First-principles data

triclinic SiPCl (P1, triclinic), uniaxial strain ε = +1.6% along [001] | PBEsol+D3(BJ) | computed band gap: 0.74 eV
HfSeTe, two-dimensional structure, isotropic in-plane strain of +1.2% | DFT (PBE) | computed band gap: 0.00 eV
SnGeO2, two-dimensional structure | PBE0@PBE | computed band gap: 3.55 eV
cubic CeOS (F-43m, cubic) | DFT (PBEsol) | computed band gap: 1.12 eV
beta-Si3N4 (P63/m, hexagonal) | HSE06@PBE | computed band gap: 5.79 eV [expt.: Si3N4 (amorphous): band gap = 5.0 eV (298 K)]
trigonal InAlN2 (P3m1, trigonal), (0001) biaxial strain, ε∥ = +1%, ε⊥ = 0 | HSE06@PBE | computed band gap: 2.01 eV [expt.: Al0.5In0.5N (alloy, wurtzite, P63mc): optical gap = 2.56 eV (film, sputtered on sapphire, degenerate n-type 10^20-10^21 cm-3, Burstein-Moss shifted)]
tetragonal CsRbPb2I6 (P4/mmm, tetragonal), under an applied pressure of 3 GPa | DFT (PBE) | computed band gap: 0.81 eV
rhombohedral MgZrBi2 (R-3m, rhombohedral) | DFT (LDA) | computed band gap: 0.00 eV
B1 PbTe, (001) plane strained biaxially by -1% | GW (G0W0 from PBEsol) | computed band gap: 1.01 eV [expt.: unstrained PbTe (rock-salt, Fm-3m): band gap = 0.3 eV]
orthorhombic SnGe (F222, orthorhombic), (100) plane strained biaxially by -1.2% | DFT (PBEsol) | computed band gap: 0.00 eV
Nb4AlC3 MAX phase, uniaxial strain ε = -1.5% along [1-100] | DFT (r2SCAN) | computed band gap: 0.00 eV [expt.: unstrained Nb4AlC3 (Ti4AlN3 type, P63/mmc): band gap = 0 eV (metallic, no gap)]
monoclinic Ga3AlN4 (Cm, monoclinic), uniaxial strain ε = +3% along [001] | DFT (PBEsol) | computed band gap: 2.20 eV [expt.: Al0.25Ga0.75N (alloy, amorphous): optical gap = 4.1 eV (film, from transmission cutoff near 300 nm, UV-visible transmission)]
TiNiSi (F-43m) | HSEsol | computed band gap: 1.01 eV
cubic Ni2InSn (Fm-3m, cubic), (001) plane strained biaxially by +1% | vdW-DF-cx | computed band gap: 0.00 eV
pyrite-type SnO2 (Pa-3), at 8 GPa | HSE06@PBE | computed band gap: 2.48 eV [expt.: SnO2 (P42/mnm): band gap = 3.5 eV (n-type electrode)]
TaO2F (P42/mmc), at 4.5 GPa | HSE06@PBE | computed band gap: 3.94 eV [expt.: TaO2F (perovskite-type with empty A site, Pm-3m) at ambient pressure: band gap = 4.1 eV (powder, diffuse reflectance)]
trigonal Ti4Hf2CN (P-3m1, trigonal) | r2SCAN+rVV10 | computed band gap: 0.00 eV
CaMg2Sb2 (P-3m1), +0.5% uniaxial strain along [11-20] | HSE06@PBE | computed band gap: 1.39 eV
monoclinic Si5GeN8 (Pm, monoclinic), uniaxial strain ε = -1.5% along [100] | PW91 | computed band gap: 3.92 eV
orthorhombic Pb2SnTiS6 (Amm2, orthorhombic), under an applied pressure of 4 GPa | DFT (PBEsol) | computed band gap: 0.00 eV
cubic Sn3P4 (I-43d, cubic), under an applied pressure of 20 GPa | DFT (PBE) | computed band gap: 0.00 eV
tetragonal HfZrS4 (I-4m2, tetragonal) | DFT (PBEsol) | computed band gap: 0.23 eV
orthorhombic TaWN2 (Imm2, orthorhombic), (001) biaxial strain, ε∥ = +1.5%, ε⊥ = 0 | DFT (LDA) | computed band gap: 0.00 eV
TiHf2ZrSi4 (Pmmm) | DFT (PBEsol) | computed band gap: 0.00 eV